We ran EAM (force field) on δ-TaNi3 and found that its atomic volume is 12 Å^3/atom. Experimentally, it has a volume of 12.34 Å³/atom (diffraction).